Simulation summary

Q: What does HSE12s give for orthorhombic YAg [Cmcm, No. 63]?
A: The bulk modulus is 61 GPa.
As measured, YAg (Pm-3m) has a bulk modulus of 70.1 GPa (single crystal, from measured single-crystal elastic constants).

Task: estimate the GGA-PBEsol result for tetragonal GdPt3Ge [P4mm, No. 99] (on the lattice of ScPt3Ge).
Answer: elastic constant C13 90.71 GPa, elastic constant C33 218.8 GPa, elastic constant C44 50.76 GPa, largest spin moment on one atom 6.926 μB, Poisson's ratio (Hill average) 0.306 and longitudinal speed of sound in a polycrystal 3.984 km/s

Q: What does HSE06 hybrid DFT give for tetragonal vanadium digermanide (VGe2) [I4/mmm, No. 139]?
A: The density of states within about 0.2 eV of the Fermi level is 0.319 states/eV per atom, the mean Fermi velocity is 6.597 10⁵ m/s, the shear modulus (Hill average) is 119.7 GPa, the Young's modulus (Hill average) is 285.4 GPa, the elastic constant C11 is 246.5 GPa and the elastic constant C12 is 135.8 GPa.

Task: estimate the HSE06+D3(BJ) result for orthorhombic LiO2Br [Cmcm, No. 63] (on the lattice of LiO2Cl).
Answer: calculated smallest direct gap 4.136 eV

Q: What does r2SCAN meta-GGA give for tetragonal ordered Ga0.8Al0.2P [I-4m2, No. 119] (at 1.5 GPa) (remark: doubtful)?
A: The refractive index at 193 nm is 1.674.

Task: estimate the GGA-PBEsol result for rhombohedral Cd5Be2S6Se [R3m, No. 160].
Answer: mean electron mass 0.17 electron masses

Q: What does GGA-PBEsol give for orthorhombic Co5RuAl6 [Cmmm, No. 65]?
A: The elastic Debye temperature is 646.7 K.

Task: estimate the SCAN result for K4ThSe4 [C2/m] (remark: doubtful).
Answer: hole mass (harmonic mean over directions) 1.533 m_e

Q: What does GGA-PBEsol give for cubic ordered Si0.5Sn0.5 [F-43m, No. 216]?
A: The volume is 27.0 Å³ per atom.

Q: What does GGA-PBEsol give for Sr3Nb2TiO9 [P-3m1]?
A: The density of states within about 0.4 eV of the Fermi level is 0.215 states/eV per atom, the shear modulus (Hill average) is 97.71 GPa, the Young's modulus (Hill average) is 249.4 GPa, the elastic constant C11 is 309.1 GPa, the elastic constant C12 is 114.2 GPa and the elastic constant C13 is 133.6 GPa.

Q: What does GW (G0W0@PBEsol) give for orthorhombic ordered In0.5Ga0.5S0.5Se0.5 [Pmn21, No. 31] (+2% biaxial strain in the (001) plane, other dimensions held)?
A: The calculated band gap is 2.16 eV.

Task: estimate the HSE06 hybrid DFT result for a sheet of Ge2SeTe (+3% uniaxial strain along a shortest lattice vector, other dimensions held).
Answer: mean electron mass 0.11 electron masses

Task: estimate the r2SCAN meta-GGA result for tetragonal La4SbS7 [P-4m2, No. 115] (on the lattice of La4AsS7).
Answer: density of states within about 0.4 eV of the Fermi level 0.196 states/eV per atom

Task: estimate the r2SCAN+D3(BJ) result for triclinic C12H10CuN12 [P-1, No. 2] (-1.5% biaxial strain in the (001) plane) (remark: doubtful).
Answer: hole mass (harmonic mean over directions) 4.060 m_e

Task: estimate the GGA-PBEsol result for Li3NbS2Se2 [Cmm2] (-1.6% biaxial strain in the (100) plane).
Answer: volume 27.8 Å³ per atom

Task: estimate the vdW-DF result for hexagonal HfTaAl [P63/mmc, No. 194].
Answer: elastic constant C33 306.5 GPa, elastic constant C44 53.13 GPa, Poisson's ratio (Hill average) 0.296, longitudinal speed of sound in a polycrystal 4.485 km/s, transverse speed of sound in a polycrystal 2.412 km/s and elastic Debye temperature 301.0 K

Task: estimate the HSE06 hybrid DFT result for trigonal ordered Ga0.5Al0.5P0.5As0.5 [P3m1, No. 156] (+3% biaxial strain in the (0001) plane, other dimensions held).
Answer: calculated smallest direct gap 1.586 eV and hole mass (harmonic mean over directions) 0.235 m_e

Q: What does HSE06 hybrid DFT give for orthorhombic Cu2ZnTiS2Se2 [Ama2, No. 40]?
A: The calculated band gap is 0.00 eV.

Q: What does WC give for orthorhombic LuHfNO2 [Imma, No. 74]?
A: The mean electron mass is 0.34 electron masses.

Task: estimate the GGA-PBEsol result for rhombohedral Co2Ni2Cu [R3m, No. 160].
Answer: net moment 0.86 μB per atom

Task: estimate the PBEsol+D3 result for rhombohedral GeI3 [R-3, No. 148] (+1.5% biaxial strain in the (10-10) plane).
Answer: calculated smallest direct gap 1.506 eV

Q: What does GGA-PBEsol give for orthorhombic Li4FeAs2 [Immm, No. 71] (remark: without LO-TO splitting)?
A: The top optical phonon is 367 cm⁻¹.

Task: estimate the r2SCAN+D3(BJ) result for Zr4N4AtI3 [Pmm2].
Answer: density 5.700 g/cm³ and mean distance to the nearest neighbour 2.426 Å

Task: estimate the r2SCAN+D3(BJ) result for BiSnPS6 [R3] (+3% biaxial strain in the (0001) plane).
Answer: calculated smallest direct gap 1.046 eV